Calculations on neutral v(Sb) (next to 3 Al and 1 In) in ordered In0.5Al0.5Sb [No. 160] (28-atom cell, from the pure elements) with PBEsol yield a ΔE_f of 3.03 eV.
With vdW-DF-C09, we obtain for the (0001) face of β-silicon nitride (4.4 Å film) (remark: doubtful: it includes the strain energy of another functional's geometry) a specific surface energy of 3.32 J m⁻². In experiments on Si3N4 (phase not stated), the mean surface energy is 1.8 J/m² (powder, clean, not oxidised).
Calculations on a free-standing 2D crystal of 2H-WSSe (2 layers) with HSE06@PBE (remark: doubtful) yield a conduction band minimum below the vacuum level of 4.37 eV.
With r2SCAN+D3(BJ)-ATM+SOC, we obtain for NbW2CN2 [No. 5] a density of states N(E) averaged over approximately E_F ± 0.4 eV of 0.261 states/eV per atom.
Calculations on NaLaZnCd3P4 [No. 6] with LDA (remark: doubtful: it includes the strain energy of another functional's geometry) yield a formation enthalpy of -0.48 eV per atom.
Calculations on the (10-10) surface of Re2N [P63/mmc] (9.9 Å film) with revPBE yield a density of states N(E) averaged over approximately E_F ± 0.2 eV of 0.548 states/eV per atom.
Calculations on Bi substituting for Pd in Ag2PdO2 [C2/m] (1 in 7) with PBE yield a unit cell dimension a of 5.507 Å, a b of 10.36 Å, a cell parameter along the c axis of 3.148 Å, an average bond length at the dopant site (4 nearest neighbors) of 2.379 Å and a change in average atomic volume of 3.616 %.
Calculations on Hf(Zr) (next to 2 Ni, 7 Si and 4 Zr) in Zr2CoNiSi4 [No. 6] (25% Hf) with PBE yield a density of states N(E) averaged over approximately E_F ± 0.4 eV of 0.397 states/eV per atom.
Calculations on neutral Sn(Se) (next to 2 Sn and 1 Zr) in a sheet of Sn2ZrPtS4Se4 (36-atom cell) with r2SCAN yield a theoretical largest eigenvalue gap in the neighborhood of the Fermi level of 0.595 eV and a theoretical electronic gap between occupied and empty levels of 0.000 eV.
With PBE, we obtain for ordered Mg0.5Zn0.5O [No. 166] a volume of 9.9 Å³ per atom.
With SevenNet-l3i5 (machine-learned potential), we obtain for CoAgAs2 [P-3m1] a Hill shear modulus of 16.07 GPa, a VRH Young's modulus of 45.74 GPa, an elastic stiffness coefficient c11 of 140.0 GPa, an elastic stiffness coefficient c12 of 115.1 GPa, an elastic stiffness coefficient c13 of 50.10 GPa and an elastic stiffness coefficient c33 of 179.4 GPa.
With r2SCAN, we obtain for TaNbC [No. 8] a unit cell dimension a of 5.420 Å, a b of 9.389 Å, a cell parameter along the c axis of 4.928 Å and a β (conventional cell) of 90.00 degrees.
Calculations on LaYTaNbO8 [No. 5] with PBE (remark: doubtful: it includes the strain energy of another functional's geometry) yield an excess enthalpy over a mechanical mixture of C2 LaYTa2O8 and C2 LaYNb2O8 of 0.552 meV atom⁻¹.
Calculations on As substituting for Se in Hf2ZrS4Se2 [C2/m] (25% As) with r2SCAN+D3(BJ) yield a unit cell dimension a of 13.38 Å, a b of 3.653 Å, a cell parameter along the c axis of 8.727 Å, an average bond length at the dopant site (3 nearest neighbors) of 2.668 Å and a change in average atomic volume of -1.723 %.
Calculations on the (0 0 1) face of Nb5CN4 [No. 87] (8.8 Å film) with r2SCAN yield a theoretical band gap E_g of 0.00 eV.
Calculations on the (0 1 0) face of InGa2P2As [No. 8] (4.0 Å film) with HSE06@PBE yield a conduction band minimum below the vacuum level of 3.36 eV.
Calculations on neutral v(Ge) in a sheet of germanium monohydride (GeH) (36-atom cell) with PBEsol yield a distance between the outermost atomic planes of 4.415 Å, a mean outward relaxation of the nearest neighbours around the defect of -2.535 Å and a maximum displacement of a host atom from its unrelaxed position of 2.750 Å.
With HSE06, we obtain for a (010) film of KO3Cl (about 11 Å thick) a valence band maximum below the vacuum level of 7.84 eV.
With PBE, we obtain for the (11-20) face of ordered Mg0.5Cd0.5Te [No. 160] (7.0 Å film) an average nearest-neighbour interatomic distance of 2.785 Å, a film thickness t from the outermost nuclear positions of 5.060 Å and a minimum atomic pair distance r_min of 2.755 Å.
Calculations on ordered K2AgSb0.5As0.5 [No. 38] with PBE yield an average distance from Sb to its 2 nearest neighbors of 2.720 Å.
With rVV10, we obtain for a free-standing 2D crystal of ordered Hf0.5Zr0.5S1.5Te0.5 [No. 8] (3 layers) an energy of cleavage of 0.37 J m⁻².
With SevenNet-l3i5 (machine-learned potential), we obtain for Pd2In3 [No. 164] a formation enthalpy of -0.48 eV per atom. As measured, it has a formation enthalpy of -285 kJ/mol, or -0.5908 eV/atom (300 K, high-temperature direct drop calorimetry).
With PBEsol, we obtain for the (1 1 0) face of half-Heusler HfNiSi (4.0 Å film) a conduction band minimum below the vacuum level of 3.76 eV.
Calculations on Ti substituting for Sb (6-fold site) in a sheet of Bi2Sb2S3Te3 (1 in 4) with r2SCAN yield a largest atomic spin magnetic moment of 0.804 μB.